wurtzite HgTe in P63mc, +2.4% biaxial strain in the (11-20) plane, other dimensions held by GGA-PBE => min. optical phonon freq. at Γ (imag. as negative) 21.28 cm-1
Ti₃V₂CN₄ in R3m, sheared by +1.8% between the [0001] and [1-100] axes by PET-MAD-S 1.6 (machine-learned potential) => strain energy per atom 1.740 meV atom⁻¹, shear stress component 3.402 GPa
6H-SiC in P6₃mc by DFT-LDA => atomic volume 10.2 Å^3/atom [observed: volume = 10.36 Å³/atom (6-layer polytype, diffraction)]
CsCl-type CsI in Pm-3m, at 4 GPa by SCAN (remark: doubtful) => hole conductivity effective mass (directional harmonic mean) 0.733 m_e